Simulation summary

Task: estimate the r²SCAN result for monoclinic Ca2As2O7 in No. 11.
Answer: magnetic moment 0.00 μB per atom

Task: estimate the r²SCAN result for monoclinic K3Bi2V3O12 in No. 15.
Answer: magnetic moment 0.00 μB per atom

Q: What does r²SCAN+U give for KMo2(PO4)3 in P212121?
A: The enthalpy of formation is -2.38 eV/atom.

Q: What does r²SCAN+rVV10 give for 1T-PdSe2?
A: The density is 7.36 g/cm^3, the energy above the lowest-energy combination of other phases is -43 meV per atom, the E_coh per atom is 3.61 eV/atom and the N(E_F) is 0.39 per eV per atom.
In the lab, PdSe2 (distorted pyrite-type orthorhombic, Pbca) shows a density of 6.77 g/cm³.

Task: estimate the r²SCANh result for wurtzite-derived BeSiN2.
Answer: volume 8.3 Å³ per atom
In the lab, it shows a volume of 8.36 Å³/atom (diffraction).

Task: estimate the r²SCAN result for the (1 1 3) face of CaBe2Ge2-type TbIr2Si2.
Answer: E_surf 1.87 J/m^2

Q: What does r²SCAN give for tetragonal Mo2Si in No. 140?
A: The enthalpy of formation is -0.32 eV/atom.

Q: What does r²SCAN+U give for AlNb7V7AsO32 in P1 (remark: the magnetic order is undecided)?
A: The magnetic moment is 0.04 μB per atom.

Task: estimate the r²SCAN result for Ti2Be17 in R-3m.
Answer: density 2.48 g/cm^3, energy above the lowest-energy combination of other phases -36 meV per atom, E_coh per atom 4.10 eV/atom and N(E_F) 0.19 per eV per atom
In the lab, Ti2Be17 (R-3m) shows a density of 2.46 g/cm³ (rhombohedral, X-ray density).

Task: estimate the r²SCAN result for the (0001) face of trigonal Li2Zr3Ta2C4N2 in No. 164.
Answer: vacuum work function 2.93 eV

Task: estimate the RPBE result for the (1 1 2) face of tetragonal Hf2Ir2SnTe in No. 115.
Answer: energy of carbon adsorption with the revised Perdew–Burke–Ernzerhof (RPBE) functional 2.94 eV

Q: What does r²SCAN+rVV10 give for spinel Sn3N4 in No. 227?
A: The magnetic moment is 0.00 μB per atom.

Q: What does r²SCAN+rVV10 give for neutral V_S in cubic Sr2In2S3 in No. 199 (S-rich)?
A: The E_form is 3.26 eV.

Task: estimate the r²SCAN result for rhombohedral Fe8AuAl in No. 160.
Answer: bulk modulus 161 GPa

Q: What does r²SCAN give for Ca2WTeO8 in Pnc2?
A: The r2SCAN-calculated ε_inf is 3.47.

Q: What does RPA on RPBE's orbitals, for r²SCAN's lowest face give for Zr2AlSi in Amm2?
A: The surface energy in the random phase approximation is 1.97 J/m^2.

Q: What does r²SCAN give for rhombohedral Ti3WN5 in No. 160?
A: The volume is 10.7 Å³ per atom.

Task: estimate the r²SCAN result for Na2Li2Sr2CaSi2N6 in Cm.
Answer: magnetic moment 0.00 μB per atom

Q: What does r²SCAN+rVV10 give for HgInAsSe in R3m?
A: The volume is 28.6 Å³ per atom.

Task: estimate the r²SCAN result for neutral V_O in tetragonal Ba2FeWO8 in No. 82.
Answer: M_tot(with vacancy) − M_tot(pristine) 0.00 μ_B

Q: What does the study of adsorption in HSE06+D4 (starting from r²SCAN's structures) give for the (001) surface of HfGe in Pnma?
A: The H adsorption energy (HSE06+D4) is -0.09 eV, the N adsorption energy (HSE06+D4) is -0.73 eV and the E_ads(H) − E_ads(N) (HSE06+D4) is 0.64 eV.

Task: estimate the r²SCAN result for the (0 1 1) face of orthorhombic RhAl in No. 62.
Answer: vacuum work function 4.58 eV

Q: What does r²SCAN give for monoclinic Mg6ScHf5N12 in No. 10?
A: The magnetic moment is 0.00 μB per atom.

Task: estimate the HSE result for Al3S4Cl in C2.
Answer: calculated smallest direct gap 3.39 eV